Calculated properties

crystal & symmetry & case & theory & remark & result & observed \\
\hline
MnPS3 (manganese thiophosphate) & No. 12 & +1.5% uniaxial strain along [010], other dimensions held & DFT (LDA) & - & magnetic moment per atom 0.00 μB/atom & - \\
TaMo2ReS8 & No. 25 & +2% biaxial strain in the (010) plane & PBE+D3(BJ) & doubtful & CBM effective mass 1.06 mₑ & - \\
Sn2S3Se & P3m1 & - & PBE0@PBE & - & theoretical smallest valence-to-conduction band gap at the same k-point 2.476 eV & - \\
TiS (titanium monosulphide) & No. 166 & - & DFT-PBE & - & formation energy from the elements -1.34 eV atom⁻¹ & TiS (P63/mmc): formation enthalpy -65 kcal/mol (298 K) \\
Zn4TeSe3 & No. 215 & - & r2SCAN+D3(BJ) & - & lowest zone-centre optic mode frequency (negative when imaginary) 66.83 cm^-1 & - \\
Ge2SbGaS5 & P3m1 & - & LAK & doubtful: the gap is so narrow that the bands may be inverted & hole effective mass (harmonic mean over directions) 0.296 mₑ & - \\
TaSiC2 & No. 160 & - & DFT (r2SCAN) & - & C13 105.9 GPa; C33 403.4 GPa; C44 62.43 GPa; Poisson's ratio (Hill) 0.286; longitudinal wave velocity of the polycrystalline aggregate 6.669 km/s; isotropic aggregate V_S 3.652 km/s & - \\
IrSi (iridium monosilicide) & No. 216 & at 12 GPa & DFT (r2SCAN) & - & theoretical band gap E_g 0.00 eV & - \\
WMo2S4TeSe & - & sheet, +1.5% biaxial strain in its plane & LAK & doubtful & ionisation energy 5.35 eV & - \\
TaMnIrAl & F-43m & - & RPBE & - & formation energy from the elements -0.61 eV atom⁻¹ & - \\
LiFeMn2O6 & No. 146 & - & DFT (r2SCAN) & - & maximum site-projected spin moment 3.711 μ_B & - \\
InGa2Sb3 & No. 44 & +2% biaxial strain in the (001) plane, other dimensions held & PET-MAD-S 1.6 (machine-learned potential) & - & E(ε) − E(0) 7.513 meV atom⁻¹; ⟨σ_∥⟩ (tension positive) 1.870 GPa & - \\
simple cubic elemental bismuth & - & - & revPBE & - & near-Fermi-level density of states (DOS, window half-width ≈ 0.2 eV) 0.575 states/eV per atom; mean Fermi velocity ⟨v_F⟩ 16.16 10⁵ m/s & - \\
HfWTe8 & P422 & -2.25% biaxial strain in the (001) plane & DFT-PBE & - & strain component in the direction normal to (001) 0.536 % & - \\
LiTaO3 (lithium metatantalate) & No. 63 & - & AM05 & - & formation energy from the elements -2.57 eV atom⁻¹ & LiTaO3 (rhombohedral, R3c): formation enthalpy -1416 kJ/mol, or -2.935 eV/atom (powder, 298 K, oxide melt solution calorimetry with thermochemical cycle) \\
InGaAl3N5 & R3m & +2% biaxial strain in the (0001) plane & PW91 & - & theoretical band gap E_g 1.36 eV & - \\
TiSiO4 (titanium orthosilicate) & No. 216 & - & DFT-PBE & - & lowest zone-centre optic mode frequency (negative when imaginary) 23.00 cm^-1; ⟨ε_∞⟩ 2.600; static refractive index n(0) averaged over directions 1.612; birefringence (n_e − n_o) 0.000 & - \\
LaRh5 & No. 191 & - & DFT-PBEsol & - & calculated density 10.71 g/cm^3; avg. NN distance r_NN 2.682 Å; lattice parameter along the a axis 5.225 Å; unit-cell parameter c 4.286 Å; average distance from the Rh site to the atoms in its nearest-neighbour shell 2.618 Å & - \\
Re3S4Se2 & - & two-dimensional (2D) nanosheet & SCAN & - & near-Fermi-level density of states (DOS, window half-width ≈ 0.2 eV) 0.355 states/eV per atom & - \\
L12 Fe3Pt & No. 221 & +1% biaxial strain in the (001) plane & DFT (r2SCAN) & without LO-TO splitting & highest optical phonon frequency at Γ 290 cm^-1 & - \\
zinc blende aluminum monophosphide & No. 216 & - & DFT-PBEsol & - & theoretical band gap E_g 1.45 eV & band gap 2.42 eV (zincblende, 300 K, indirect) \\
LaLuO3 & Pnma & +1.6% biaxial strain in the (010) plane & DFT-PBEsol & - & CBM effective mass 1.96 mₑ & - \\
CuGeSb2Te5 & No. 156 & -1.5% uniaxial strain along [1-100] & rev-vdW-DF2 & - & volume per atom 28.1 A^3/atom & - \\
SnGeSi2O8 & Imm2 & - & DFT-PBE & - & formation energy from the elements -1.90 eV atom⁻¹ & - \\